First-principles data

- Cd4S2SeTe (P3m1): Stillinger-Weber (force field) mean atomic volume 27.6 Å^3/atom
- tetragonal BaTiO3 (No. 99), [001] axis strained uniaxially by -0.8%: DFT-PBE mean atomic volume 13.4 Å^3/atom; vs expt.: unstrained BaTiO3 (P4mm): volume = 12.86 Å³/atom (diffraction)